Calculated properties

According to SevenNet-0 (machine-learned potential), Pb2ZnZr [#123] (at 1.5 gigapascals) (remark: without LO-TO splitting) has a highest zone-center phonon frequency of 107 cm-1. According to GGA-PBEsol, TaSi2 [#63] (using the ZrSi2 cell parameters) has a computed band gap of 0.00 eV. Measurements on unstrained TaSi2 (P6422) find a band gap of 0 eV (a metal, no gap). At the LDA (VWN) level, Ti2Ge [P-62m] shows a density of states within about 0.2 eV of the Fermi level of 0.634 states/eV per atom. At the GGA-PBEsol level, InLaSe2 [#31] (remark: doubtful) shows a mean electronic relative permittivity of 13.31, a mean lattice thermal conductivity at 300 K of 1.588 W/(m K), a mean lattice thermal conductivity at 300 K with a single isotope of each element of 1.594 W/(m K) and a long-wavelength refractive index (mean over directions) of 3.648. According to r2SCAN0, CdPbTeO6 [P312] has a computed band gap of 3.45 eV. At the BLYP level, MoW4Ta [#164] shows a formation energy of -0.07 eV/atom. At the HSE level, Bi2TmO4Br [#123] (+1.5% equibiaxial strain in (001), other strain components zero) shows a computed band gap of 0.00 eV. At the r2SCAN+rVV10 level, SnCu [#11] shows a density of states within about 0.2 eV of the Fermi level of 0.316 states/eV per atom and a mean Fermi velocity of 11.06 10⁵ m/s. At the GGA-PBEsol level, Mg5CaSe6 [#12] (biaxially strained by +0.5% in the (100) plane) shows a lowest optical phonon at the zone centre (negative if imaginary) of 91.15 cm⁻¹, a mean electronic relative permittivity of 6.602 and a long-wavelength refractive index (mean over directions) of 2.569. At the EAM (force field) level, Al2AuTi3 [#123] shows a lowest optical phonon at the zone centre (negative if imaginary) of 50.63 cm⁻¹. According to LDA+U, SnMnSr2O6 [#87] (biaxially strained by +1.2% in the (001) plane) has a largest spin moment on one atom of 2.855 μB. According to r²SCAN, PdSrH4 [#71] has a lattice constant a of 4.175 Å, a lattice constant b of 5.030 Å, a lattice constant c of 7.055 Å, a density of 4.440 g/cm³, a mean distance to the nearest neighbour of 1.807 Å and a mean distance from Pd to its 4 nearest neighbours of 1.632 Å. According to GGA-PBEsol, Tl2YScTe3S [#6] has a lowest optical phonon at the zone centre (negative if imaginary) of 28.19 cm⁻¹. According to LDA, CuLaAs [#194] has a volume of 20.3 Å³/atom. At the AM05 level, CaNa2KH5 [#71] shows a mean electron effective mass of 0.66 m_e. At the PET-MAD-S 1.6+D3(BJ) (machine-learned potential) level, YAgSe2 [P3m1] (remark: without LO-TO splitting) shows a highest zone-center phonon frequency of 215 cm-1. According to GGA-PBEsol, AlV7 [#65] has a volume of 13.2 Å³/atom. At the r2SCAN+SOC level, SnHgAu2Te4 [#121] shows a density of states within about 0.2 eV of the Fermi level of 0.104 states/eV per atom. According to GGA-PBEsol, W2GeSi [#225] has a volume of 14.5 Å³/atom. At the LAK level, HgBe3S2Se2 [Pmm2] (+1.6% biaxial strain in the (001) plane, other dimensions held) shows an energy relative to the unstrained cell of 4.731 meV/atom and a mean in-plane stress, positive in tension of 2.474 GPa. According to r²SCAN, AlGaAu2O4 [#187] has a lowest optical phonon at the zone centre (negative if imaginary) of 25.14 cm⁻¹, a mean lattice thermal conductivity at 300 K of 23.36 W/(m K), a lattice thermal conductivity across the c axis at 300 K of 25.22 W/(m K), a lattice thermal conductivity along the c axis at 300 K of 19.66 W/(m K) and a mean lattice thermal conductivity at 300 K with a single isotope of each element of 23.47 W/(m K). At the r²SCAN level, Mg4Sb5As3 [#1] shows a formation energy of -0.28 eV/atom. According to HSE06+BSE, MgCaRb2F6 [#225] (at 3 gigapascals) has a binding energy of the lowest direct exciton of 1.391 eV and a refractive index at 589 nm with excitons of 1.524. At the rVV10 level, CuBrCl [#11] shows a bulk modulus of 21 GPa.